DFT results

## trigonal In₃P₂Sb (P3m1)
PBEsol results
incompressibility: 55 GPa

## Ba3Ge2 (P43212)
PET-OMAD-S (machine-learned potential) results
incompressibility: 30 GPa

## cubic NiPdRh₄S₈ (F4̄3m)
MACE-MPA-0 (machine-learned potential) results
incompressibility: 98 GPa

## tetragonal NbP (I4₁md)
PBE results
incompressibility: 188 GPa
observed: bulk modulus = 207 GPa (synchrotron XRD in a diamond anvil cell)

## In2PAs (Pca21)
PET-MAD-S 1.6 (machine-learned potential) results
incompressibility: 59 GPa

## cubic Ta (Im3̄m)
PBEsol results
incompressibility: 209 GPa
observed: bulk modulus = 196.3 GPa

## cubic Sn₄Se₃S (Pm3̄m), on the lattice of Pb4Se3S
PBE results
incompressibility: 35 GPa

## orthorhombic ScTaPd₂Ga₂ (Pmc2₁)
MACE-MPA-0 (machine-learned potential) results
incompressibility: 136 GPa

## CsRbF2 (P4/mmm)
PBE+D3 results
incompressibility: 24 GPa

## cubic RbSnBr₃ (Pm3̄m)
PBE results
incompressibility: 20 GPa

## rutile GeO₂ (P4₂/mnm)
PBE results
incompressibility: 202 GPa
observed: bulk modulus = 265 GPa (rutile)

## rhombohedral In₂SeS (R3m)
PBE+D3(BJ) results
incompressibility: 29 GPa